Co2ZrSi2 (I4/mmm), uniaxially strained by -2.25% along [110]; r2SCAN; volume: 13.2 Å³/atom
WMoS4 (P-6m2), -1.2% isotropic strain within the (0001) plane; vdW-DF (remark: doubtful); conduction-band effective mass: 0.79 m0
TiNbMo2 (Fm-3m); PBE; volume: 16.3 Å³/atom
Ca3NP (Pm-3m); PBEsol; bulk elastic modulus: 68 GPa
HfZrO4 (P2_1); PBEsol; calculated band gap: 4.01 eV
C5Si (P3m1), +1.5% isotropic strain within the (0001) plane; PBEsol; conduction-band effective mass: 0.42 m0
Sc6InN7 (R-3m); PBE (remark: doubtful: the gap is so narrow that the bands may be inverted); conduction-band effective mass: 0.33 m0
vacancy-ordered double perovskite Cs2PtCl6 (Fm-3m); GLLB-SC; conduction-band effective mass: 1.03 m0
V3CrO6 (C2); PBE+U; volume: 10.6 Å³/atom
Zn5SSe2Te2 (R3m); PBE; directionally averaged hole effective mass (harmonic mean): 0.199 m0
CsSnClI2 (P4/mmm), under 4 GPa pressure; PET-OMAD-S (machine-learned potential); volume: 35.7 Å³/atom
MgZnSSe (P3m1); GLLB-SC; conduction-band effective mass: 0.18 m0
thortveitite-type In2Si2O7; MACE-MPA-0 (machine-learned potential); E_form: -2.41 eV atom⁻¹
AlB5P6 (Amm2); r2SCAN+D3(BJ) (remark: doubtful: it includes the strain energy of another functional's geometry); E_form: 0.07 eV atom⁻¹
NaAuF4 (I4/mcm); PET-MAD-S 1.6 (machine-learned potential); volume: 13.7 Å³/atom [measured: volume 13.90 Å³/atom (diffraction)]
Ga2AsSb (R3m); PBEsol; volume: 25.6 Å³/atom